Calculated properties

FeMnV2 in P4/mmm by DFT (r2SCAN) => bare Drude plasma energy 4.91 eV, smallest principal Drude plasma energy ħω_p 4.83 eV, lowest plasmon energy 15.60 eV, opaque-surface solar absorptance α_sol 44 %, visible transmittance T_vis at a film thickness of 10 nm 24 %, width of the hyperbolic frequency range 0.00 eV
Y2Al3 in Cmce by DFT (r2SCAN) => bare Drude plasma energy 3.70 eV, smallest principal Drude plasma energy ħω_p 2.37 eV, lowest plasmon energy 13.57 eV, plasmonic quality factor −ε1/ε2 at 633 nm 0.13, opaque-surface solar absorptance α_sol 43 %, visible transmittance T_vis at a film thickness of 10 nm 28 %
RhTcNaP2 in I-4m2 by DFT (r2SCAN) => bare Drude plasma energy 3.46 eV, lowest plasmon energy 20.79 eV, opaque-surface solar absorptance α_sol 53 %, visible transmittance T_vis at a film thickness of 10 nm 25 %, width of the hyperbolic frequency range 0.00 eV, absorptive part ε2 of the interband dielectric function averaged from 800 to 2500 nm 17
RuFeMnGe in F-43m by DFT (r2SCAN) => bare Drude plasma energy 3.25 eV, lowest plasmon energy 20.86 eV, opaque-surface solar absorptance α_sol 45 %, visible transmittance T_vis at a film thickness of 10 nm 22 %, absorptive part ε2 of the interband dielectric function averaged from 800 to 2500 nm 35
Au4Pt4Pd in I4/mmm by DFT (r2SCAN) => bare Drude plasma energy 6.08 eV, smallest principal Drude plasma energy ħω_p 5.79 eV, plasmonic quality factor −ε1/ε2 at 633 nm 0.71, opaque-surface solar absorptance α_sol 29 %, visible transmittance T_vis at a film thickness of 10 nm 25 %, width of the hyperbolic frequency range 0.00 eV
Al4InPt3Ca2 in P-4m2 by DFT (r2SCAN) => bare Drude plasma energy 5.16 eV, smallest principal Drude plasma energy ħω_p 3.58 eV, lowest plasmon energy 13.96 eV, plasmonic quality factor −ε1/ε2 at 633 nm 0.81, opaque-surface solar absorptance α_sol 31 %, visible transmittance T_vis at a film thickness of 10 nm 32 %
Tl4Au3Rb in P4/mmm by DFT (r2SCAN) => bare Drude plasma energy 4.87 eV, smallest principal Drude plasma energy ħω_p 3.71 eV, lowest plasmon energy 8.47 eV, plasmonic quality factor −ε1/ε2 at 633 nm 0.13, opaque-surface solar absorptance α_sol 39 %, visible transmittance T_vis at a film thickness of 10 nm 29 %
Ga4Ag8Sr in I4/mmm by DFT (r2SCAN) => bare Drude plasma energy 5.39 eV, smallest principal Drude plasma energy ħω_p 4.88 eV, lowest plasmon energy 8.65 eV, plasmonic quality factor −ε1/ε2 at 633 nm 0.89, opaque-surface solar absorptance α_sol 26 %, visible transmittance T_vis at a film thickness of 10 nm 23 %
AuSc3Si3 in C2/m by DFT (r2SCAN) => bare Drude plasma energy 2.17 eV, smallest principal Drude plasma energy ħω_p 1.89 eV, lowest plasmon energy 15.56 eV, opaque-surface solar absorptance α_sol 48 %, visible transmittance T_vis at a film thickness of 10 nm 26 %, width of the hyperbolic frequency range 0.00 eV
Ni2CaAs2 in I4/mmm by DFT (r2SCAN) => bare Drude plasma energy 4.84 eV, smallest principal Drude plasma energy ħω_p 4.35 eV, lowest plasmon energy 2.81 eV, transparency bandwidth above the plasmon resonance 0.00 eV, opaque-surface solar absorptance α_sol 46 %, visible transmittance T_vis at a film thickness of 10 nm 33 %; vs expt.: plasma energy 4.34 eV (single crystal, in the basal plane, 300 K, ab-plane reflectance)
ZnPd2Sc in Fm-3m by DFT (r2SCAN) => bare Drude plasma energy 6.67 eV, lowest plasmon energy 11.95 eV, plasmonic quality factor −ε1/ε2 at 633 nm 0.26, opaque-surface solar absorptance α_sol 36 %, visible transmittance T_vis at a film thickness of 10 nm 46 %, absorptive part ε2 of the interband dielectric function averaged from 800 to 2500 nm 12
In2Ir3Ti2 in R-3m by DFT (r2SCAN) => bare Drude plasma energy 3.63 eV, smallest principal Drude plasma energy ħω_p 3.44 eV, lowest plasmon energy 13.50 eV, opaque-surface solar absorptance α_sol 51 %, visible transmittance T_vis at a film thickness of 10 nm 24 %, width of the hyperbolic frequency range 0.00 eV
Au3La5 in P63/mcm by DFT (r2SCAN) => bare Drude plasma energy 2.33 eV, smallest principal Drude plasma energy ħω_p 1.97 eV, lowest plasmon energy 10.91 eV, plasmonic quality factor −ε1/ε2 at 633 nm 0.84, opaque-surface solar absorptance α_sol 33 %, visible transmittance T_vis at a film thickness of 10 nm 32 %
RhRuO4 in Cmmm by DFT (r2SCAN) => bare Drude plasma energy 1.91 eV, smallest principal Drude plasma energy ħω_p 1.16 eV, lowest plasmon energy 8.68 eV, opaque-surface solar absorptance α_sol 57 %, visible transmittance T_vis at a film thickness of 10 nm 57 %, width of the hyperbolic frequency range 0.00 eV
ZnMoHf2 in P4/mmm by DFT (r2SCAN) => bare Drude plasma energy 4.81 eV, smallest principal Drude plasma energy ħω_p 4.18 eV, lowest plasmon energy 17.56 eV, opaque-surface solar absorptance α_sol 43 %, visible transmittance T_vis at a film thickness of 10 nm 23 %, width of the hyperbolic frequency range 0.00 eV
Ga2Pd4FeMn in P4/mmm by DFT (r2SCAN) => bare Drude plasma energy 6.15 eV, smallest principal Drude plasma energy ħω_p 5.85 eV, lowest plasmon energy 13.02 eV, plasmonic quality factor −ε1/ε2 at 633 nm 0.34, opaque-surface solar absorptance α_sol 38 %, visible transmittance T_vis at a film thickness of 10 nm 39 %
Zn2Rh5Zr in I4/mmm by DFT (r2SCAN) => bare Drude plasma energy 4.11 eV, smallest principal Drude plasma energy ħω_p 3.64 eV, lowest plasmon energy 20.62 eV, plasmonic quality factor −ε1/ε2 at 633 nm 0.07, opaque-surface solar absorptance α_sol 35 %, visible transmittance T_vis at a film thickness of 10 nm 14 %
Al3Zn5 in R-3m by DFT (r2SCAN) => bare Drude plasma energy 10.36 eV, smallest principal Drude plasma energy ħω_p 9.54 eV, lowest plasmon energy 13.94 eV, plasmonic quality factor −ε1/ε2 at 633 nm 1.3, opaque-surface solar absorptance α_sol 13 %, visible transmittance T_vis at a film thickness of 10 nm 13 %
Al2Pt9Sc in P4/mmm by DFT (r2SCAN) => bare Drude plasma energy 4.01 eV, smallest principal Drude plasma energy ħω_p 3.37 eV, lowest plasmon energy 21.25 eV, opaque-surface solar absorptance α_sol 41 %, visible transmittance T_vis at a film thickness of 10 nm 11 %, width of the hyperbolic frequency range 0.00 eV
Pt4CuS8 in R-3m by DFT (r2SCAN) => bare Drude plasma energy 2.65 eV, smallest principal Drude plasma energy ħω_p 1.91 eV, lowest plasmon energy 21.06 eV, opaque-surface solar absorptance α_sol 60 %, visible transmittance T_vis at a film thickness of 10 nm 33 %, width of the hyperbolic frequency range 0.00 eV
AlHf3N in Cmcm by DFT (r2SCAN) => bare Drude plasma energy 3.96 eV, smallest principal Drude plasma energy ħω_p 1.87 eV, opaque-surface solar absorptance α_sol 48 %, visible transmittance T_vis at a film thickness of 10 nm 26 %, absorptive part ε2 of the interband dielectric function averaged from 800 to 2500 nm 20
Sn8IrCa2 in P4/mmm by DFT (r2SCAN) => bare Drude plasma energy 3.52 eV, smallest principal Drude plasma energy ħω_p 2.81 eV, lowest plasmon energy 13.61 eV, plasmonic quality factor −ε1/ε2 at 633 nm 0.60, opaque-surface solar absorptance α_sol 28 %, visible transmittance T_vis at a film thickness of 10 nm 17 %
Mg3Pt2 in Immm by DFT (r2SCAN) => bare Drude plasma energy 6.17 eV, smallest principal Drude plasma energy ħω_p 4.99 eV, plasmonic quality factor −ε1/ε2 at 633 nm 0.16, opaque-surface solar absorptance α_sol 39 %, visible transmittance T_vis at a film thickness of 10 nm 41 %, width of the hyperbolic frequency range 0.00 eV
Ga3Rh2NiHf3 in P-62m by DFT (r2SCAN) => bare Drude plasma energy 2.63 eV, smallest principal Drude plasma energy ħω_p 1.42 eV, lowest plasmon energy 17.52 eV, opaque-surface solar absorptance α_sol 46 %, visible transmittance T_vis at a film thickness of 10 nm 21 %, width of the hyperbolic frequency range 0.18 eV
Ga2PtMgBa in Imm2 by DFT (r2SCAN) => bare Drude plasma energy 4.21 eV, smallest principal Drude plasma energy ħω_p 3.80 eV, lowest plasmon energy 11.47 eV, plasmonic quality factor −ε1/ε2 at 633 nm 0.53, opaque-surface solar absorptance α_sol 38 %, visible transmittance T_vis at a film thickness of 10 nm 29 %
Au4Zn5 in C2/m by DFT (r2SCAN) => bare Drude plasma energy 8.17 eV, smallest principal Drude plasma energy ħω_p 7.87 eV, plasmonic quality factor −ε1/ε2 at 633 nm 1.2, opaque-surface solar absorptance α_sol 20 %, visible transmittance T_vis at a film thickness of 10 nm 25 %, width of the hyperbolic frequency range 0.00 eV
AlY4Se3 in Pm-3m by DFT (r2SCAN) => bare Drude plasma energy 3.30 eV, lowest plasmon energy 12.21 eV, plasmonic quality factor −ε1/ε2 at 633 nm 0.09, opaque-surface solar absorptance α_sol 53 %, visible transmittance T_vis at a film thickness of 10 nm 49 %, absorptive part ε2 of the interband dielectric function averaged from 800 to 2500 nm 22
In2Ca6ON in Fm-3m by DFT (r2SCAN) => bare Drude plasma energy 3.97 eV, lowest plasmon energy 8.20 eV, opaque-surface solar absorptance α_sol 60 %, visible transmittance T_vis at a film thickness of 10 nm 63 %, absorptive part ε2 of the interband dielectric function averaged from 800 to 2500 nm 1.9
PtSr2Ge3 in Pmm2 by DFT (r2SCAN) => bare Drude plasma energy 3.32 eV, smallest principal Drude plasma energy ħω_p 2.65 eV, lowest plasmon energy 12.99 eV, opaque-surface solar absorptance α_sol 54 %, visible transmittance T_vis at a film thickness of 10 nm 30 %, width of the hyperbolic frequency range 0.00 eV
Au6Sr5 in Cmmm by DFT (r2SCAN) => bare Drude plasma energy 3.64 eV, smallest principal Drude plasma energy ħω_p 2.85 eV, lowest plasmon energy 7.47 eV, plasmonic quality factor −ε1/ε2 at 633 nm 0.31, opaque-surface solar absorptance α_sol 46 %, visible transmittance T_vis at a film thickness of 10 nm 44 %
LuNiGe in Pnma by DFT (r2SCAN) => bare Drude plasma energy 3.81 eV, smallest principal Drude plasma energy ħω_p 3.29 eV, lowest plasmon energy 16.59 eV, opaque-surface solar absorptance α_sol 50 %, visible transmittance T_vis at a film thickness of 10 nm 30 %, width of the hyperbolic frequency range 0.00 eV
SnMgDy in I4/mmm by DFT (r2SCAN) => bare Drude plasma energy 3.18 eV, smallest principal Drude plasma energy ħω_p 2.15 eV, lowest plasmon energy 13.67 eV, opaque-surface solar absorptance α_sol 51 %, visible transmittance T_vis at a film thickness of 10 nm 28 %, width of the hyperbolic frequency range 0.00 eV